BaPd(IO3)4 (P1): calculated and measured properties

Volume: calculated: DFT-PBE 18.14 Å³/atom; rev-vdW-DF2 16.23 Å³/atom; LAK 17.48 Å³/atom; HSE06+D3 15.9 Å³/atom; hybrid DFT (HSE06) 17.49 Å³/atom; PBE0 17.46 Å³/atom; revTPSS 16.89 Å³/atom; DFT-PBEsol 16.14 Å³/atom; SCAN 16.56 Å³/atom; r²SCAN+D3 16.31 Å³/atom; optB88-vdW 16.38 Å³/atom; DFT (r2SCAN) 16.9 Å³/atom; DFT (LDA) 14.8 Å³/atom; AM05 17.08 Å³/atom | experiment: 16.60 Å³/atom (293 K, diffraction)
Band gap: calculated: rVV10 1.85 eV; PBE0 4.72 eV; DFT-PBEsol 1.94 eV; revPBE+D3 1.92 eV; B3LYP, on the r²SCAN structure 4.14 eV; mTASK, on the r²SCAN structure 2.73 eV; HISS, on the r²SCAN structure 4.87 eV; r²SCAN+rVV10, corrected for spin-orbit coupling 2.23 eV; DFT (LDA) 1.77 eV; DD-RSH-CAM with spin-orbit coupling, on the r²SCAN structure 5.78 eV; DFT (r2SCAN) 2.35 eV; DFT-PBE 1.91 eV; rev-vdW-DF2 1.91 eV; r²SCAN+D3 2.35 eV | experiment: 1.97 eV (UV-vis diffuse reflectance)